{"formula": "zinc-blende BP", "xc": "PBEsol, at 300 K with vibrations, on the crystal relaxed again in that", "atomic volume [Å^3/atom]": 11.7, "lab value": "volume = 11.77 Å³/atom (diffraction)"}
{"formula": "lawrencite (FeCl2)", "sg": "R-3m", "xc": "r2SCAN0", "heat of formation [eV per atom]": -1.55, "lab value": "formation enthalpy = -342.67 kJ/mol, or -1.1838 eV/atom (298 K)"}
{"formula": "russellite Bi2WO6", "xc": "optB86b-vdW", "heat of formation [eV per atom]": -1.86, "lab value": "formation enthalpy = -1441 kJ/mol (oxide-melt solution calorimetry)"}
{"formula": "monoclinic MnB4", "sg": "P2_1/c, monoclinic", "xc": "r2SCAN+D4", "μ_spin(Mn) [μ_B]": 0.72}